{"formula": "orthorhombic palladium diselenide", "sg": "#61", "expt.": "a = 5.741, b = 5.866, c = 7.691 Å (powder, on the paper's own axes)", "xc": "BLYP", "remark": "it relaxed far from the starting structure", "lattice constant a [Å]": 5.888, "lattice constant b [Å]": 6.043, "lattice constant c [Å]": 17.360}
{"formula": "alpha-manganese sulfate", "expt.": "a = 5.267, b = 8.046, c = 6.848 Å (diffraction, on the paper's own axes)", "xc": "rVV10", "lattice constant a [Å]": 5.349, "lattice constant b [Å]": 8.086, "lattice constant c [Å]": 6.779}